Simulation summary

formula, space group, method, "volume in a learned potential, at its own relaxed structure [Å³ per atom]", "formation energy in a learned potential, at its own relaxed structures [eV per atom]", "energy above rivals in a learned potential, at its own relaxed structures [meV per atom]", measured
Sr2CuTiO5, P4/mmm, "the learned potential PET-MAD, at its own relaxed structure and not DFT's", 12.81, -2.712, 77, -
SmInGa6, Fm-3m, "the learned potential PET-OMat, at its own relaxed structure and not DFT's", 21.59, -0.182, 109, -
tetragonal K₃U₄O₁₃, I4/mmm, "the learned potential PET-OMATPES, at its own relaxed structure and not DFT's", 15.01, -3.072, 111, -
hexagonal Ta₃Co₃SiB₂, P6̄2m, "the learned potential PET-OMATPES, at its own relaxed structure and not DFT's", 11.80, -0.535, 84, -
tetragonal LiUF₄, I4₁/amd, "the learned potential PET-OMATPES, at its own relaxed structure and not DFT's", 15.15, -3.681, 58, -
orthorhombic MnRhS₃, Pna2₁, "the learned potential PET-OMATPES, at its own relaxed structure and not DFT's", 16.49, -0.714, 67, -
Fe2TeO6, P-31c, "the learned potential PET-OMATPES, at its own relaxed structure and not DFT's", 10.56, -1.334, 55, Fe2TeO6 (P42/mnm): volume 10.69 Å³/atom (diffraction)
trigonal SrCoRh₂O₆, P312, "the learned potential PET-OMATPES, at its own relaxed structure and not DFT's", 13.39, -1.479, 5, -